[revTPSS] Zr3N2 in R-3c (remark: doubtful: it includes the strain energy of another functional's geometry): formation energy from the elements = -1.53 eV/atom
[vdW-DF-cx] Nb6CuAsP in P-6, -1.2% biaxial strain in the (0001) plane: electronic density of states near the Fermi level (within about 0.2 eV) = 0.868 states/eV per atom
[SCAN+rVV10] Fe6Cu3PdNi2 in P4/mmm: magnetic moment = 1.57 μ_B/atom
[TASK] β-gallium(II) selenide, -1% uniaxial strain along [0001]: photon energy at which the absorption coefficient reaches 10 μm⁻¹ = 3.847 eV, spectral reflectance at 589 nm = 20.09 %, index of refraction n for 589 nm light = 2.624, extinction coefficient at 589 nm = 0.000, index of refraction n for 193 nm light = 1.835, extinction coefficient at 193 nm = 1.885 [expt.: unstrained GaSe (phase not stated): refractive index 2.6 (mid-infrared)]
[r2SCAN] In3Al2N2P3 in R3m, -2% biaxial strain in the (0001) plane: strain energy = 10.15 meV per atom, mean in-plane stress σ_∥ (positive = tensile) = -4.224 GPa
[LAK] Ca3HfTiO7 in I4mm, at 12 GPa: calculated lowest direct bandgap = 2.882 eV
[MACE-MPA-0 (machine-learned potential)] Ca2LaYMg4Si4 in C2/m: formation energy from the elements = -0.41 eV/atom
[r2SCAN+rVV10] KAsN2 in Fd-3m: CBM effective mass = 0.25 m0
[r2SCAN+D4] C2H5F6N2Sb in P21/c: calculated lowest direct bandgap = 5.983 eV
[LDA] Bi2Sb4SeTe8 in Cm: calculated lowest direct bandgap = 0.225 eV
[PBEsol] La2Mn2CSi2 in C2/m (remark: doubtful: the average over energy may be far from the value at the Fermi level itself, and can even change the other way): electronic density of states near the Fermi level (within about 0.2 eV) = 0.882 states/eV per atom
[optB88-vdW] B2 magnesia, at 16 GPa: directionally averaged hole effective mass (harmonic mean) = 1.268 m0
[BEEF-vdW] Sr2Mg2ZnHg3Si4 in P1 (remark: doubtful: it includes the strain energy of another functional's geometry): formation energy from the elements = -0.03 eV/atom
[rMS-RPBEl] tin(IV) selenide (SnSe2) in R-3m, +1% uniaxial strain along [11-20]: calculated bandgap = 0.65 eV [expt.: unstrained SnSe2 (trigonal, P-3m1): band gap 0.97 eV (indirect)]
[SCAN+rVV10] indium(III) antimonide (InSb) in P63/mmc: mean atomic volume = 27.8 Å³ per atom [expt.: InSb (F-43m): volume 33.98 Å³/atom (diffraction)]
[r2SCAN] palladium monotelluride (PdTe) in Fm-3m, +0.5% biaxial strain in the (001) plane: lowest zone-center optical phonon frequency (negative if imaginary) = 132.4 cm-1